Calculated properties

Compound & Space group & experiment & Functional & Result \\
\hline
germanium-II & - & Ge (Fd-3m): volume = 22.64 Å³/atom (298 K, diffraction) & GGA-PBEsol & volume 18.4 Å³ per atom \\
ordered SrPTe0.5S2.5 & P1 & - & r2SCAN+rVV10 & E_form -1.22 eV atom⁻¹ \\